First-principles data

DFT-PBEsol predicts that RbKAu2SeS (Amm2) (under biaxial strain of +1% in the (001) plane, other dimensions fixed) (remark: without LO-TO splitting) has a highest optical phonon frequency at Γ of 327 cm⁻¹. When LaAlGe (I41md) is measured, the volume is 23.23 Å³/atom (diffraction). DFT-r2SCAN gives LaAlGe (I41md) a mean atomic volume of 23.6 Å^3/atom. In experiments on InGaS3 (P61), the band gap is 2.73 eV (imaging spectroscopic ellipsometry). rVV10 predicts that InGaS3 (indium gallium sulfide) (Cmc2_1) has a calculated E_g of 1.27 eV. WC predicts that CoPd7 intermetallic (I4/mmm) has a near-Fermi-level density of states (DOS, window half-width ≈ 0.2 eV) of 1.502 states/eV per atom, a DOS spin polarization near E_F of -47.83 % and a highest spin magnetic moment among all atomic sites of 2.181 μB. CAM-B3LYP predicts that HfSnS4 (hafnium tin sulfide) (P-3m1) ((0001) in-plane biaxial strain of +1%) has a calculated E_g of 4.76 eV. DFT-r2SCAN predicts that Si6CSn4Ge (P1) has a mean atomic volume of 22.5 Å^3/atom. DFT-r2SCAN gives Cd2SiS4 (I-42m) an ε(0) of 8.6. DFT-r2SCAN gives Sr3Zn2P4 (strontium zinc phosphide) (C2/m) a lattice constant a of 15.80 angstrom, a lattice parameter b of 4.205 angstrom, a c-axis lattice parameter of 6.746 angstrom, a ρ_calc of 4.165 g cm⁻³, an avg. NN distance r_NN of 2.631 angstrom and a β angle of the conventional unit cell of 112.9 °.